Calculated properties

With r²SCAN, we obtain for CdSiN2 in I-42d, tetragonal a highest zone-center phonon frequency of the computed cell of 921.3 cm-1.

With LDA+SOC, we obtain for Sc3CoAu2 in P4/mmm a magnetization M of 0.00 Bohr magnetons per atom.

With HSE06, we obtain for SnSi2Ge3 in I-4m2, tetragonal (-2% uniaxial strain along [001]) a calculated band gap Eg of 0.70 eV.

With SCAN, we obtain for BiCu3S4 in P-43m, cubic (remark: doubtful: it includes the strain energy of another functional's geometry) an E_form of -0.26 eV per atom.

Calculations on TeSe2 in C2, monoclinic (at 2 GPa) with r²SCAN+D3(BJ) yield an atomic volume of 26.4 Å3/atom.

With PBEsol, we obtain for ilmenite-type SnZnO3 in R-3, rhombohedral a calculated band gap Eg of 1.44 eV. Measurements on it find an optical gap of 3.7 eV (at an unstated temperature, by optical absorption).

With r²SCAN+rVV10, we obtain for SnTaTi2 in P4/mmm, tetragonal a density of states N(E) averaged over approximately EF ± 0.2 eV of 0.633 states/eV per atom and a mean Fermi speed of 3.856 10⁵ m/s.

With ωB97X, we obtain for ordered Mg0.5Hg0.5S in Cm, monoclinic a calculated band gap Eg of 7.11 eV.